- RbMgBr3 in P4/mbm: r²SCAN+rVV10 atomic volume 29.5 Å³ per atom
- LaVGe3 in P63/mmc: r2SCAN atomic volume 19.7 Å³ per atom
- KHfTiN3 in Cmcm: HSE06 atomic volume 13.9 Å³ per atom
- Na4WMo3O14 in C2/c: r²SCAN+rVV10 atomic volume 13.9 Å³ per atom
- SnGeF4 in P21: rev-vdW-DF2 atomic volume 17.2 Å³ per atom
- Rb2GeS3 in C2/m: r2SCAN atomic volume 31.0 Å³ per atom [measured: volume = 30.40 Å³/atom (296 K, diffraction)]
- LuYRuPt in F-43m: r2SCAN atomic volume 19.5 Å³ per atom
- Y2MgHfSb2 in P-4m2: r2SCAN atomic volume 24.9 Å³ per atom
- CaGaBr in P-3m1: r²SCAN+rVV10 atomic volume 27.4 Å³ per atom
- RuGa2 in I4/mmm: r²SCAN+rVV10 atomic volume 13.8 Å³ per atom
- Mn2Ga2O7 in Fd-3m: r²SCAN+U atomic volume 9.5 Å³ per atom
- LiLuC in P-62m: r2SCAN atomic volume 12.5 Å³ per atom
- CsCuSe in Cmcm: HSE06 atomic volume 43.5 Å³ per atom
- KHgCl in P4/nmm: r²SCAN+rVV10 atomic volume 29.0 Å³ per atom
- K2Te3 in Pnma: r2SCAN atomic volume 38.3 Å³ per atom [measured: volume = 38.32 Å³/atom (diffraction)]
- Li3AgS2 in Ibam: r²SCAN+rVV10 atomic volume 17.0 Å³ per atom
- BaRhSi in P213: r2SCAN atomic volume 24.4 Å³ per atom
- RbSnF3 in Pmmn: r2SCAN atomic volume 21.7 Å³ per atom [measured: RbSnF3 (P21/c): volume = 20.64 Å³/atom (296 K, diffraction)]
- Y2CH2 in P-3m1: r2SCAN atomic volume 14.0 Å³ per atom [measured: volume = 13.88 Å³/atom (diffraction)]
- CaAl4 in I4/mmm: r2SCAN atomic volume 21.0 Å³ per atom
- Li3PtH4 in P-3m1: r2SCAN atomic volume 8.3 Å³ per atom
- Eu3ErGa2 in Pmc21: r2SCAN atomic volume 28.8 Å³ per atom
- Ra2TlN in Cmcm: r²SCAN+rVV10 atomic volume 32.1 Å³ per atom
- ZnAl3HfN5 in P3m1: r2SCAN atomic volume 11.1 Å³ per atom